Sn substituting for Fe in Ba2FeTaO6 (Fm-3m) (1 in 4) was studied in r2SCAN meta-GGA (remark: not the ground state), where its lattice parameter along the a axis equals 8.157 Å, its average bond length at the dopant site (6 nearest neighbors) equals 2.062 Å and its volume change per atom equals 1.516 %. When CaCu2O3 (Pmmn) is measured, a = 9.946, b = 4.079, c = 3.46 Å (on the paper's own axes). Within r2SCAN meta-GGA, CaCu2O3 (#59) is found to have a lattice parameter along the a axis of 4.074 Å, a unit-cell edge length b of 10.12 Å and a cell length c of 3.549 Å. Within r2SCAN meta-GGA, a Ni-on-Ag substitution (Ni_Ag) (next to 9 Ag and 3 Cu) in Ag2Cu5Al5 (#156) (1 in 8) is found to have a lattice parameter along the a axis of 2.774 Å, a cell length c of 25.27 Å, an average bond length at the dopant site (12 nearest neighbors) of 2.748 Å and a volume change per atom of -1.142 %. An As-on-C substitution (As_C) in MgCN2 (magnesium cyanamide) (#166) (1 in 8) was studied in HSE06 hybrid DFT, where its lattice parameter along the a axis equals 3.303 Å, its cell length c equals 14.36 Å, its average bond length at the dopant site (2 nearest neighbors) equals 1.668 Å and its volume change per atom equals 3.632 %. Within r2SCAN meta-GGA, a Pb-on-Ti substitution (Pb_Ti) (site 1 of 2) in Ti4ZnInO2 (#187) (1 in 16) is found to have a lattice parameter along the a axis of 3.052 Å, a cell length c of 13.97 Å, an average bond length at the dopant site (3 nearest neighbors) of 2.797 Å and a volume change per atom of 3.812 %. Within r2SCAN meta-GGA, Hg3ZnTe4 (R3m) is found to have a lattice parameter along the a axis of 4.565 Å, a cell length c of 44.85 Å, a mass per unit volume of 7.246 g cm⁻³, an average distance from each atom to its closest neighbor of 2.770 Å and a separation of the closest pair of atoms of 2.648 Å. Within r2SCAN meta-GGA, MgYAu2Zn2 (#164) is found to have a lattice parameter along the a axis of 4.461 Å and a cell length c of 6.581 Å. Within HSE06 hybrid DFT, a S-on-O substitution (S_O) (site 2 of 4) in FeNbO4 (iron(III) niobate) (#12) (1 in 24) (remark: not the ground state) is found to have a lattice parameter along the a axis of 12.53 Å, a unit-cell edge length b of 3.819 Å, a cell length c of 6.806 Å, an average bond length at the dopant site (2 nearest neighbors) of 2.222 Å and a volume change per atom of 1.989 %. A Pd-on-Pt substitution (Pd_Pt) (site 3 of 4) in Fe2CoPt3 (#123) (8.33% Pd) was studied in DFT (PBEsol), where its lattice parameter along the a axis equals 2.675 Å, its cell length c equals 22.22 Å, its average bond length at the dopant site (12 nearest neighbors) equals 2.651 Å and its volume change per atom equals 0.103 %. Within DFT (PBEsol), Ag2MnF6 (#12) is found to have a lattice parameter along the a axis of 5.453 Å, a unit-cell edge length b of 9.183 Å and a cell length c of 4.846 Å. Within r²SCAN+D3(BJ), Pt2SSe3 (Cm) is found to have a lattice parameter along the a axis of 12.25 Å, a unit-cell edge length b of 3.681 Å, a cell length c of 12.31 Å, a mass per unit volume of 8.889 g cm⁻³, an average distance from each atom to its closest neighbor of 2.463 Å and an interaxial angle β in the conventional cell of 117.5 deg. Within r2SCAN meta-GGA, a Sr-on-Mg substitution (Sr_Mg) (2-fold site) in MgB7 (magnesium heptaboride) (#12) (1 in 8) is found to have a lattice parameter along the a axis of 10.11 Å, a unit-cell edge length b of 10.54 Å, a cell length c of 5.949 Å, an average bond length at the dopant site (2 nearest neighbors) of 2.544 Å and a volume change per atom of 1.727 %. Within HSE06 hybrid DFT, Pb4SnSe5 (#12) is found to have a lattice parameter along the a axis of 14.41 Å, a unit-cell edge length b of 4.342 Å, a cell length c of 10.64 Å, a mass per unit volume of 7.697 g cm⁻³, an average distance from each atom to its closest neighbor of 3.052 Å and an interaxial angle β in the conventional cell of 119.5 deg. A Ti-on-Zr substitution (Ti_Zr) in K2PbZrTe4 (#10) (1 in 4) was studied in r2SCAN meta-GGA, where its lattice parameter along the a axis equals 7.910 Å, its unit-cell edge length b equals 4.402 Å, its cell length c equals 8.443 Å, its average bond length at the dopant site (6 nearest neighbors) equals 2.870 Å and its volume change per atom equals -0.873 %. A Pd-on-Cu substitution (Pd_Cu) in Cu6SnWSe8 (#216) (1 in 24) was studied in r2SCAN meta-GGA, where its lattice parameter along the a axis equals 11.30 Å, its average bond length at the dopant site (4 nearest neighbors) equals 2.509 Å and its volume change per atom equals 0.285 %. Within DFT (PBEsol), a (100) film of RhNi3 (about 8 Å thick ({0001} on the underlying hexagonal axes)) is found to have a lattice parameter along the a axis of 4.384 Å, a unit-cell edge length b of 5.045 Å, an average distance from each atom to its closest neighbor of 2.479 Å and a thickness between the outermost atoms of 6.103 Å. Within HSE06 hybrid DFT, H substituting for O (4-fold site) in orthorhombic LaYO3 (Pnma) (1 in 24) is found to have a lattice parameter along the a axis of 6.033 Å, a unit-cell edge length b of 8.644 Å, a cell length c of 5.860 Å, an average bond length at the dopant site (4 nearest neighbors) of 2.489 Å and a volume change per atom of 0.665 %. An Ir-on-W substitution (Ir_W) in W2B (ditungsten boride) (#140) (1 in 16) was studied in r2SCAN meta-GGA, where its lattice parameter along the a axis equals 5.561 Å, its cell length c equals 4.735 Å, its average bond length at the dopant site (15 nearest neighbors) equals 2.761 Å and its volume change per atom equals -0.495 %. Within r2SCAN meta-GGA, CaRuRhC2 (#119) is found to have a lattice parameter along the a axis of 3.720 Å and a cell length c of 10.15 Å. Within r2SCAN meta-GGA, a Zr-on-Cu substitution (Zr_Cu) in stannite Cu2HgSnSe4 (1 in 8) is found to have a lattice parameter along the a axis of 5.909 Å, a cell length c of 11.82 Å, an average bond length at the dopant site (4 nearest neighbors) of 2.564 Å and a volume change per atom of 4.531 %. A Bi-on-S substitution (Bi_S) (site 2 of 3) in Mg2Cd3S3Te2 (#8) (1 in 9) was studied in r2SCAN meta-GGA, where its lattice parameter along the a axis equals 7.479 Å, its unit-cell edge length b equals 4.318 Å, its cell length c equals 18.08 Å, its average bond length at the dopant site (4 nearest neighbors) equals 2.811 Å and its volume change per atom equals 2.518 %. Within HSE06 hybrid DFT, MgZn2SSe2 (#44) is found to have a lattice parameter along the a axis of 4.014 Å, a unit-cell edge length b of 4.032 Å, a cell length c of 17.08 Å, a mass per unit volume of 4.145 g cm⁻³, an average distance from each atom to its closest neighbor of 2.438 Å and a separation of the closest pair of atoms of 2.389 Å. A Pt-on-Ti substitution (Pt_Ti) in β-Ti3Au (1 in 24) was studied in r2SCAN meta-GGA, where its lattice parameter along the a axis equals 5.077 Å, its average bond length at the dopant site (14 nearest neighbors) equals 2.945 Å and its volume change per atom equals -0.388 %. Within r2SCAN meta-GGA, a Zn-on-Nb substitution (Zn_Nb) in Nb3S4 (#176) (1 in 12) is found to have a lattice parameter along the a axis of 9.625 Å, a cell length c of 3.426 Å, an average bond length at the dopant site (8 nearest neighbors) of 2.714 Å and a volume change per atom of 1.465 %. Ca5MgS6 (#12) was studied in r2SCAN meta-GGA, where its lattice parameter along the a axis equals 6.885 Å, its unit-cell edge length b equals 11.93 Å, its cell length c equals 6.882 Å and its interaxial angle β in the conventional cell equals 109.5 deg. An In-on-B substitution (In_B) in CuBC4N4 (copper(I) tetracyanoborate) (#215) (1 in 4) was studied in r2SCAN meta-GGA, where its lattice parameter along the a axis equals 5.532 Å, its average bond length at the dopant site (4 nearest neighbors) equals 2.133 Å and its volume change per atom equals 8.423 %. PdSn4 (#125) was studied in r2SCAN meta-GGA, where its lattice parameter along the a axis equals 6.484 Å, its cell length c equals 5.742 Å, its mass per unit volume equals 7.996 g cm⁻³, its average distance from each atom to its closest neighbor equals 2.813 Å and its separation of the closest pair of atoms equals 2.813 Å. Ba3SeO6 (#148) was studied in r2SCAN meta-GGA, where its lattice parameter along the a axis equals 6.129 Å and its cell length c equals 14.61 Å. A Ni-on-Cu substitution (Ni_Cu) (8-fold site) in Ag5Cu4 (#139) (25% Ni) was studied in r2SCAN meta-GGA, where its lattice parameter along the a axis equals 2.872 Å, its cell length c equals 31.75 Å, its average bond length at the dopant site (8 nearest neighbors) equals 2.435 Å and its volume change per atom equals -1.027 %. Within r2SCAN meta-GGA, a Se-on-Te substitution (Se_Te) in stannite Cu2CdSiTe4 (#121) (1 in 16) is found to have a lattice parameter along the a axis of 6.126 Å, a cell length c of 11.78 Å, an average bond length at the dopant site (4 nearest neighbors) of 2.495 Å and a volume change per atom of -1.323 %. Within r2SCAN meta-GGA, a La-on-Ba substitution (La_Ba) in BaYCu2Ge2 (#164) (1 in 4) is found to have a lattice parameter along the a axis of 4.315 Å, a cell length c of 8.074 Å, an average bond length at the dopant site (20 nearest neighbors) of 3.734 Å and a volume change per atom of -2.197 %. Co2PtAl3 (P4/mmm) was studied in r2SCAN meta-GGA, where its lattice parameter along the a axis equals 2.802 Å, its cell length c equals 9.414 Å, its mass per unit volume equals 8.851 g cm⁻³, its average distance from each atom to its closest neighbor equals 2.492 Å and its separation of the closest pair of atoms equals 2.453 Å.